Crystal  Space group  System  Theory  Remark  Result  experiment
Ti$_2$CS$_2$  #139  strained +3.38% in shear between [110] and [001]  rVV10  -  average DOS within approximately ±0.2 eV of the Fermi level 0.355 states/eV per atom; energy relative to the unstrained structure 0.800 meV atom⁻¹; τ 0.426 GPa  -
Ga$_2$AlN$_3$  #156  -3% strain applied along the [11$\bar{2}$0] axis  PET-OMat-S (machine-learned potential)  -  volume per atom 11.2 Å3/atom  -
ordered ScIn$_{0.5}$Ga$_{0.5}$O$_3$  #8  -0.75% strain applied along the [010] axis  DFT (PBE)  -  volume per atom 12.3 Å3/atom  -
BaMn$_2$Sb$_2$  #139  -1.2% strain applied along the [110] axis  MACE-MPA-0 (machine-learned potential)  not the ground state  volume per atom 26.1 Å3/atom  -
MgHfO$_3$  #155  -  DFT (PBE)  doubtful  orientationally averaged effective hole mass (harmonic average) 1.150 m₀  -
GaB$_4$N$_5$  #160  -1% biaxial strain parallel to (10$\bar{1}$0)  GFN1-xTB (tight binding)  -  average electron effective mass 3.31 m₀  -
ordered Al$_{0.5}$Ga$_{1.5}$O$_3$  #146  (10$\bar{1}$0) biaxial strain, ε$_∥$ = +1.6%, ε$_⊥$ = 0  DFT (PBEsol)  doubtful  orientationally averaged effective hole mass (harmonic average) 1.409 m₀  -
CoNiGeSi  Pm  -  MACE-MPA-0 (machine-learned potential)  -  lowest zone-centre optic mode frequency (negative when imaginary) 127.5 cm^-1  -
rhombohedral perovskite LaAlO$_3$  -  (11$\bar{2}$0) biaxial strain, ε$_∥$ = +3%, ε$_⊥$ = 0  DFT (PBEsol)  -  average nearest-neighbor distance 2.045 Å; shortest bond length from Al to its first coordination sphere 1.929 Å; longest Al bond length in the first coordination shell 1.951 Å  -
luzonite-type In$_{0.25}$Ga$_{0.75}$P  -  -  DFT-LDA  -  heat of formation -0.36 eV per atom  -
Ba$_3$SrNb$_2$O$_9$  #164  -  DFT (PBE)  -  calculated energy gap 3.06 eV  -
Ba3TaTi2O9  P4/mmm  +2.25% shear strain between [100] and [001]  r2SCAN meta-GGA  -  energy relative to the unstrained structure 2.337 meV atom⁻¹; τ 2.530 GPa  -
K4Ga4SSe7  P3m1  at 2 GPa  AM05  -  average DOS within approximately ±0.4 eV of the Fermi level 0.823 states/eV per atom  -
Li$_2$AuSn  #216  external pressure of 1.5 GPa  DFT (PBEsol)  -  average DOS within approximately ±0.2 eV of the Fermi level 0.245 states/eV per atom; mean carrier speed at the Fermi energy 10.74 10⁵ m/s; Drude ħω_p (rms average over x, y and z) 6.824 eV; ρ$_{0λ}$ averaged over transport directions 11.71 10⁻¹⁶ Ω m²  -
NaCl  -  -1.5% strain applied along the [111] axis  PBE+D3  -  volume per atom 22.5 Å3/atom  unstrained NaCl (Fm-3m): volume = 22.19 Å³/atom (diffraction)
Ta$_4$B$_3$  #160  lattice parameters set to Ta$_4$C$_3$ values  r2SCAN meta-GGA  -  average DOS within approximately ±0.2 eV of the Fermi level 0.420 states/eV per atom  -
normal spinel MgAl$_2$O$_4$  -  external pressure of 1.5 GPa  DFT (PBEsol)  -  volume per atom 9.4 Å3/atom  MgAl2O4 (Fd-3m) at ambient pressure: volume = 9.45 Å³/atom (diffraction)
2H-SiC  -  wurtzite starting geometry  WC  -  heat of formation -0.25 eV per atom  SiC (3C, F-43m): formation enthalpy = -62.7 kJ/mol, or -0.325 eV/atom (298 K)
KBiTi$_2$O$_6$  #225  external pressure of 2 GPa  PBE+SOC  doubtful  orientationally averaged effective hole mass (harmonic average) 1.101 m₀  -
Tb$_2$Ni$_3$In$_4$Ga$_5$  #63  -  DFT (PBE)  -  volume per atom 18.4 Å3/atom  -
WSSe  P-3m1  +1% biaxial strain in the (0001) plane  GFN1-xTB (tight binding)  -  orientationally averaged effective hole mass (harmonic average) 0.717 m₀; energy relative to the unstrained structure 2.418 meV atom⁻¹; half-trace of the in-plane stress tensor (compression negative) 2.111 GPa  -
CdTe  -  +0.5% strain applied along the [111] axis  GW (G0W0@PBE)  -  calculated energy gap 1.44 eV  unstrained CdTe (zincblende, F-43m): band gap = 1.56 eV (300 K)
ordered Ge$_{0.75}$Si$_{0.25}$  #115  -1.5% strain applied along the [100] axis  PET-OMat-S (machine-learned potential)  -  energy relative to the unstrained structure 2.030 meV atom⁻¹; stress along the uniaxial loading direction (positive for tension) -1.899 GPa  -
Si$_6$C$_5$Ge  #8  -  DFT (PBEsol)  doubtful: it includes the strain energy of another functional's geometry  heat of formation 0.01 eV per atom  -
InGaAlSb$_3$  #8  -  PBEsol+D3(BJ)  -  calculated energy gap 0.25 eV  -
BaSrTi2O6  R3m  +1% biaxial strain in the (0001) plane  DFT (PBEsol)  -  lattice parameter a 5.640 Å; unit-cell parameter c 13.66 Å; ρ$_{calc}$ 5.518 g/cc; average nearest-neighbor distance 2.060 Å; shortest bond length from Ti to its first coordination sphere 1.894 Å; longest Ti bond length in the first coordination shell 2.086 Å  -
Ti$_2$Nb$_3$Mo$_3$  #25  -1.2% biaxial strain parallel to (010)  DFT (PBE)  -  average DOS within approximately ±0.2 eV of the Fermi level 1.210 states/eV per atom; energy relative to the unstrained structure 3.981 meV atom⁻¹; half-trace of the in-plane stress tensor (compression negative) -2.927 GPa  -
LaCu$_2$  #191  -  WC  -  heat of formation -0.19 eV per atom  -
BiP  -  2D slab  HSE06@PBE  doubtful: the step to a band edge, which was taken from another method's bands, may not hold here  calculated energy gap 0.29 eV  -
WHfTe$_4$  -  2D slab, lattice parameters set to WMoTe$_4$ values  DFT (PBE)  -  average DOS within approximately ±0.2 eV of the Fermi level 0.726 states/eV per atom  -
NbSiGeC  #160  -  WC  -  volume per atom 16.8 Å3/atom  -
Al$_3$As$_2$Sb  #20  -  r2SCAN meta-GGA  -  heat of formation -0.48 eV per atom  -